Computed values

At the PET-OMAD-S (machine-learned potential) level, In4P3As (P-43m) shows a bulk modulus of 62 GPa.
At the PBEsol level, tetragonal PbTiO3 (P4mm) (at 10 GPa) (remark: doubtful) shows a mean lattice thermal conductivity at 300 K of 4.745 W/(m K), a lattice thermal conductivity across the c axis at 300 K of 5.335 W/(m K), a lattice thermal conductivity along the c axis at 300 K of 3.565 W/(m K) and a mean lattice thermal conductivity at 300 K with a single isotope of each element of 4.761 W/(m K). In the lab, PbTiO3 (P4mm) at ambient pressure shows a thermal conductivity of 2 W/(m K) (single crystal).
At the PBEsol level, PdSiGe (I-4m2) shows an elastic Debye temperature of 163.5 K.
At the HSE06@PBE level, ZnSiO3 (R-3c) shows a calculated band gap of 4.53 eV.
According to PBEsol on HSE06 bands+SOC, ScInN2 (P3m1) ((0001) biaxial strain, ε = -3%) (remark: doubtful) has a hole mobility at 300 K (normal to the strained plane) of 1.064 cm²/(V s).
At the GW (G₀W₀@PBE) level, MgZnSe2 (P3m1) shows a calculated smallest direct gap of 2.895 eV.
According to r2SCAN, 2H-SiC (P6_3mc) (uniaxially strained by +2.4% along [0001]) has a calculated smallest direct gap of 4.654 eV. As measured, unstrained SiC (3C, F-43m) has a smallest direct gap of 6.0 eV (298 K).
According to PBE, AuSn2 (Fm-3m) has a formation energy of -0.07 eV/atom. In experiments on AuSn2 (ε, Pbca), the formation enthalpy is -42.43 kJ/mol, or -0.1466 eV/atom (273 K).
At the PET-OMAD-S (machine-learned potential) level, L12 Pt3Sn (under 2 GPa) shows a volume of 15.9 Å³/atom. When Pt3Sn (Pm-3m) at ambient pressure is measured, the volume is 16.00 Å³/atom (diffraction).
According to PBEsol on HSE06 bands+SOC, ScAl2N3 (I-4m2) has an electron mobility at 300 K (mean over directions) of 457.8 cm²/(V s), an electron mobility at 300 K (in the basal plane) of 474.2 cm²/(V s), an electron mobility at 300 K (along c) of 425.0 cm²/(V s), a hole mobility at 300 K (mean over directions) of 21.11 cm²/(V s), a hole mobility at 300 K (in the basal plane) of 18.31 cm²/(V s) and a hole mobility at 300 K (along c) of 26.73 cm²/(V s).
At the PBEsol level, Zn2STe (P3m1) shows a volume of 23.4 Å³/atom.
According to PBEsol, wurtzite BP ((11-20) biaxial strain, ε = -2.4%) has a longitudinal speed of sound in a polycrystal of 11.68 km/s, a transverse speed of sound in a polycrystal of 7.402 km/s and an elastic Debye temperature of 1088 K. As measured, unstrained BP (F-43m) has a Debye temperature of 950 K (calorimetric, T→0 limit from published cryogenic heat capacities).
At the PBEsol level, ScAlN2 (R-3m) shows a calculated band gap of 0.65 eV.
At the PBEsol level, LuAsO3 (R-3c) shows a lowest optical phonon at the zone centre (negative if imaginary) of -304.9 cm⁻¹.
At the PBEsol level, O3-NaScO2 ((0001) biaxial strain, ε = +2%) shows a mean electron effective mass of 1.20 m_e.
According to GFN1-xTB (tight binding), beta-Sn (under 3 GPa) has a lowest optical phonon at the zone centre (negative if imaginary) of -52.90 cm⁻¹.
According to RPBE, AgAl (I4_1/amd) has a density of states within about 0.2 eV of the Fermi level of 0.362 states/eV per atom and a mean Fermi velocity of 10.49 10⁵ m/s.
According to revPBE+D3(BJ), Al3PSb2 (I-4m2) ([001]–[100] shear strain: +1.12%) has a mean electron effective mass of 0.18 m_e.
At the r2SCAN level, hexagonal diamond Si (P63/mmc) (+3% biaxial strain in the (0001) plane) shows a strain normal to the (0001) plane of -0.804 %.
At the PBEsol level, Rb2PtC2 (P-3m1) ((0001) biaxial strain, ε = +1.5%) shows a strain normal to the (0001) plane of -0.088 %.
According to PBEsol, hexagonal close-packed Na has a resistivity from phonons at 300 K (in the basal plane) of 3.393 μΩ cm, a resistivity from phonons at 300 K (along c) of 3.815 μΩ cm, an electron-phonon coupling constant λ of 0.187 and an electrons' mean free path at 300 K of 39.66 nm. Experimentally, Na (Im-3m) has a resistivity of 4.27 μΩ cm (273 K, given as conductivity) and an electron–phonon coupling constant of 0.16 (recommended thermodynamic lambda). Experimentally, Na (bcc, Im-3m) has a resistivity of 4.6 μΩ cm (293 K).
At the PBEsol level, MgCNi3 (Pm-3m) (-3.6% biaxial strain in the (001) plane) shows a volume of 10.2 Å³/atom.
According to PBEsol, Sc3BTl (Pm-3m) (remark: without LO-TO splitting) has a highest zone-center phonon frequency of 463 cm-1.
According to HSE06, antifluorite Li2O (under 2 GPa) has a calculated smallest direct gap of 7.247 eV.
According to LDA, rock-salt CaTe has a hole mass (harmonic mean over directions) of 0.285 m_e.
According to PBEsol, Mg2Si (Fm-3m) has a shear modulus (Hill average) of 46.66 GPa, a Young's modulus (Hill average) of 109.6 GPa, an elastic constant C11 of 119.2 GPa, an elastic constant C12 of 24.70 GPa, an elastic constant C44 of 46.26 GPa and a Poisson's ratio (Hill average) of 0.175. In experiments on it, the shear modulus is 47.6 GPa (single crystal, isotropic average of measured single-crystal elastic constants), the Young's modulus is 110 GPa (resonant ultrasound), the C11 is 121 GPa, the C12 is 22 GPa, the C44 is 46.4 GPa (single crystal, 298 K, adiabatic) and the Poisson's ratio is 0.18.
According to PBEsol, GaSbBP3 (P3m1) (remark: doubtful: the cell is unstable against strain in DFT) has an elastic constant C11 of 99.45 GPa, an elastic constant C12 of 15.99 GPa, an elastic constant C13 of 21.16 GPa, an elastic constant C33 of 70.92 GPa and an elastic constant C44 of -16.24 GPa.
At the PBEsol level, GaAlP2 (P3m1) shows a lattice constant a of 3.847 Å, a lattice constant c of 6.333 Å, a density of 3.246 g/cm³, a mean distance to the nearest neighbour of 2.359 Å, a shortest distance from Al to its first shell of neighbours of 2.358 Å and a longest distance from Al to its first shell of neighbours of 2.376 Å.
According to r2SCAN, CuAu-ordered Ga2PAs has a volume of 21.7 Å³/atom.
According to PBEsol, KLiS (P4/nmm) has a volume of 21.0 Å³/atom.
According to PBEsol, Zn2SSe (P-4m2) ((001) biaxial strain, ε = +1.5%) has a bulk modulus of 69 GPa.
At the PBE+SOC level, B2 ScRu shows a density of states within about 0.2 eV of the Fermi level of 0.981 states/eV per atom.